## Mg3HgS4 (Cmmm), neutral Mg vacancy (site 2 of 2), 32-atom cell
HSE results
calculated largest energy gap near the Fermi level: 1.631 eV
calculated electronic gap between occupied and empty levels: 0.000 eV

## TiZr2O6(001) slab (No. 136), 14.1 Å thick film
r²SCAN results
surface energy: 2.0 J m-2

## CdMgSe2(11-20) slab (No. 166), 7.9 Å thick film
HSEsol results
E_vac − E_VBM: 5.7 eV

## TaZrCrC3(010) slab (No. 44), 8.9 Å thick film
HSE results
vacuum work function: 4.1 eV

## IrFe7 (No. 139), neutral Va_Fe defect (site 3 of 3), 32-atom simulation cell, Ir-rich chemical potentials
MS0 results
remark: doubtful: it includes the strain energy of another functional's geometry
defect formation enthalpy ΔH_f: 2.2 eV

## Sn2Ir3Sc2 (No. 160)
r²SCAN results
DOS near E_F (about ±0.4 eV): 0.380 states/eV per atom

## MgNaSb (No. 129), Ca_Mg defect, 1-in-16 replacement
PET-MAD-S 1.6 (machine-learned potential) results
ΔE_sub: -0.4 eV

## CrW4Ta3 (No. 123)
r2SCAN-L results
DOS near E_F (about ±0.2 eV): 0.512 states/eV per atom

## AlCuPdY3Mg3 (No. 143), neutral Mg_i defect, 27-atom simulation cell, with respect to the elemental phases
r2SCAN+D3(BJ)-ATM results
remark: doubtful: it includes the strain energy of another functional's geometry
defect formation enthalpy ΔH_f: 1.3 eV

## Co3BSn (No. 221), neutral Va_Sn defect, 35-atom simulation cell, with respect to the elemental phases
PET-OMat-S (machine-learned potential) results
defect formation enthalpy ΔH_f: 2.8 eV

## NiNbTa(100) slab (No. 70), 5.0 Å thick film
r2SCAN+SOC results
remark: doubtful: it includes the strain energy of another functional's geometry
surface energy: 2.6 J m-2

## rutile TiO2 (P42/mnm), La substituting for Ti, 25% La
r2SCAN50 results
remark: doubtful
calculated largest energy gap near the Fermi level: 6.780 eV
lab value: undoped TiO2 (rutile, P42/mnm): band gap 3.03 eV

## InAu4Sc2Mg (No. 166), neutral In_Au defect (next to 6 Au, 1 In, 3 Mg and 4 Sc), 32-atom simulation cell, with respect to the elemental phases
r²SCAN results
defect formation enthalpy ΔH_f: 0.8 eV

## Cr23C6 (Fm-3m), Au substituting for Cr (4-fold site), 1 in 23
mBEEF results
ΔE_sub: 0.4 eV

## Al3Co2Ru(110) slab (No. 123), 8.2 Å thick film
GGA-PBEsol results
DOS near E_F (about ±0.2 eV): 0.877 states/eV per atom

## Mg2ZnN2 (I4/mmm), (110) surface, 13.3 Å film
HSE results
E_vac − E_VBM: 4.8 eV

## AgCs5O2Te (No. 123), neutral Te_Ag defect, 36-atom simulation cell, with respect to the elemental phases
HSE results
remark: doubtful: it includes the strain energy of another functional's geometry
defect formation enthalpy ΔH_f: -0.7 eV

## Ca4GeP (P4/mmm)
TASK results
DOS near E_F (about ±0.4 eV): 0.310 states/eV per atom

## CaY2In9 (P4/mmm), neutral O interstitial, 24-atom cell, from the pure elements
r2SCAN+rVV10 results
defect formation enthalpy ΔH_f: -2.8 eV

## AsP (No. 166), Te_P defect, 1-in-26 replacement
r2SCAN+D3(BJ) results
DOS near E_F (about ±0.4 eV): 0.213 states/eV per atom

## IrMnMoSi (No. 216)
PBEsol+SOC results
remark: doubtful
DOS near E_F (about ±0.2 eV): 0.344 states/eV per atom
maximum spin magnetic moment on a single atom: 2.576 μB
magnitude of the largest atomic orbital magnetic moment: 0.056 μB

## InAlBaPo4 (No. 23)
BEEF-vdW results
hole effective mass m_h* harmonically averaged over directions: 0.223 m0

## Au4Rh(101) slab (No. 87), 10.2 Å thick film
r2SCAN+SOC results
remark: doubtful
DOS near E_F (about ±0.2 eV): 0.744 states/eV per atom

## Pd2CoFe (No. 139)
EAM (force field) results
C44: 92.11 GPa
ν_VRH: 0.359
longitudinal sound velocity v_l (polycrystalline): 5.068 km s⁻¹
aggregate shear-wave velocity V_S: 2.379 km s⁻¹
Debye temperature Θ_D from the average sound velocity: 336.9 K